Calculated properties

LaGdGa2Al6 (Amm2) was studied in HSE06, where its mean atomic volume equals 20.2 Å³ per atom.

Within r2SCAN, Al3BP4 (R3m) is found to have a mean atomic volume of 18.4 Å³ per atom.

Within MACE-MPA-0 (machine-learned potential), Zr2Ru3PdSi3 (Amm2) is found to have a mean atomic volume of 15.4 Å³ per atom.

beta-cristobalite aluminum orthophosphate (F-43m) was studied in PBEsol, where its mean atomic volume equals 17.7 Å³ per atom. Experiment gives AlPO4 (P3221) a volume of 12.88 Å³/atom (298 K, diffraction).